DFT results

Task: estimate the HSE06 result for defect chalcopyrite zinc aluminum telluride.
Answer: computed energy band gap 2.45 eV

Task: estimate the HSE06 result for ordered Hg0.25Zn0.75Se (space group Pmm2, orthorhombic).
Answer: computed smallest direct gap 1.53 eV and computed E_g (with SOC) 1.44 eV

Q: What does HSE06 give for hafnium silicate (HfSiO4) (space group I4_1/amd, tetragonal)?
A: The average volume per atom is 10.8 A^3/atom.
In experiments on it, the volume is 10.73 Å³/atom (diffraction).

Q: What does PBEsol, quasi-harmonic to first order give for NaCl-type scandium arsenide?
A: The direction-averaged linear CTE at room temperature from PBEsol is 10.4 10⁻⁶/K, the linear thermal expansivity α averaged from 300 K to 1000 K using the PBEsol functional is 11.0 10⁻⁶/K and the average Grüneisen parameter at room temperature (PBEsol) is 1.46.

Q: What does r2SCAN give for a (130)-oriented Ta3CAs surface (space group Cmcm, orthorhombic)?
A: The surface energy γ is 1.36 J/m^2.

Task: estimate the optB86b-vdW result for titanium nitride fluoride (TiNF) (space group P2_1/c, monoclinic).
Answer: computed smallest direct gap 1.62 eV

Q: What does r2SCAN+rVV10 give for TiRhAs (space group Pnma)?
A: The average volume per atom is 14.8 A^3/atom.
Experimentally, TiRhAs (Pnma) has a volume of 14.88 Å³/atom (diffraction).

Q: What does r2SCAN, for one domain at 0 K give for Ca13Mg8Te7O42 (space group R3, rhombohedral)?
A: The magnitude of the longitudinal piezoelectric coefficient d_33 along c is 30.6 pC/N.